Calculations on CsNi2F6 (Fd-3m) with PBE+U yield a magnetic moment of 0.33 Bohr magnetons per atom.

With r²SCAN, we obtain for RbCoInF6 (Imma) a magnetic moment of 0.00 Bohr magnetons per atom.

With rSCAN, we obtain for CrSBr (Pmmn) (+1.6% uniaxial strain along [001]) a magnetic moment of 1.00 Bohr magnetons per atom. When unstrained CrSBr (orthorhombic layered van der Waals, Pmmn) is measured, the saturation moment per atom is 0.9167 μB (single crystal, in a saturating field, magnetization).

Calculations on TiBiFe2O6 (C2/m) with GGA-PBEsol (remark: not the ground state) yield a magnetic moment of 0.41 Bohr magnetons per atom.

With r²SCAN, we obtain for Tl2DyCuCl6 (Fm-3m) (in the unit cell of Cs2DyCuCl6) a magnetic moment of 0.50 Bohr magnetons per atom.

Calculations on ReTe2 (P-3m1) with LDA yield a magnetic moment of 0.32 Bohr magnetons per atom.

With HSE, we obtain for Na2MnF4 (I4/mmm) a magnetic moment of 0.00 Bohr magnetons per atom.

With GGA-PBE, we obtain for RuFe2Co (P4/mmm) a magnetic moment of 2.02 Bohr magnetons per atom.